Al3PtMn2 (Pmmm, #47), up-down-up-down spin configuration; HISS (remark: doubtful: it relaxed to a cell whose proportions differ from the given one's by over 8%); calculated band gap Eg: 0.00 eV
TiVMo2N4 (P3m1); LDA; calculated band gap Eg: 0.00 eV
C12H16NiO2S8 (P-1, #2), pressurized to 2 GPa; GW (G₀W₀@PBEsol); calculated band gap Eg: 1.50 eV
ZnPd3O6 (Cmmm, #65); CAM-B3LYP (remark: doubtful); calculated band gap Eg: 3.97 eV
BiTiSrNaO6 (F-43m, #216); HSE06; calculated band gap Eg: 2.42 eV
ZrRuFeSn (P4/nmm); MS0; calculated band gap Eg: 0.66 eV
FeZn6 (Fm-3m), spins ferromagnetic; HSE06; calculated band gap Eg: 0.00 eV
Cd5ZnBe2S8 (C2, #5), using the Be2Mg5ZnS8 cell parameters; SG4; calculated band gap Eg: 1.96 eV
Kr (P63/mmc, #194), pressurized to 4 GPa; HSE06+D3; calculated band gap Eg: 9.02 eV [experiment: Kr (solid, Fm-3m) at ambient pressure: band gap = 11.7 eV (20 K, optical absorption)]
Al3InP2SbAs (Cm, #8), under biaxial strain of +2% in the (100) plane, other dimensions fixed; optPBE-vdW; calculated band gap Eg: 0.71 eV
Sr2OTe (P4/nmm, #129); r2SCAN; calculated band gap Eg: 2.38 eV
ordered PbS0.625Se0.375 (C2/m, #12), C2/m chemical order, 38% hetero-pairs; HSE06; calculated band gap Eg: 0.84 eV
C7H7NO3S (P-1), at 6 GPa; r2SCAN+D4; calculated band gap Eg: 1.59 eV
C9H5N (P-1, #2); DSH (remark: doubtful: the k-mesh, or the interpolation on it, may be too coarse); calculated band gap Eg: 4.93 eV
Ba2AuP (R3m); N12; calculated band gap Eg: 0.90 eV
delafossite AlAgO2 (R-3m, #166); HSE06; calculated band gap Eg: 2.83 eV [experiment: band gap = 3.2 eV (3-layer polytype, powder, diffuse reflectance)]
Ga2BN3 (Imm2, #44); DD-RSH-CAM; calculated band gap Eg: 4.59 eV
ZnCoTi6 (I4/mmm, #139); HSE03; calculated band gap Eg: 0.00 eV
Ti3Fe4Si (Im-3m, #229), pressurized to 10 GPa; r2SCAN; calculated band gap Eg: 0.00 eV
PtZnLa2O6 (C2/m, #12); HSE12s; calculated band gap Eg: 3.78 eV
MnTcF6 (Fm-3m), spins ferromagnetic; WC; calculated band gap Eg: 1.22 eV
Bi2O3 (P-421c, #114), under uniaxial strain of -0.5% in the [110] direction; r2SCAN; calculated band gap Eg: 2.02 eV [experiment: unstrained Bi2O3 (β, tetragonal, P-421c): band gap = 2.58 eV]
Ni8Pt2Fe (C2/m, #12); HSE06; calculated band gap Eg: 0.00 eV
VBaSbO6 (P312, #149), using the BaTaSbO6 cell parameters; PBEsol; calculated band gap Eg: 1.36 eV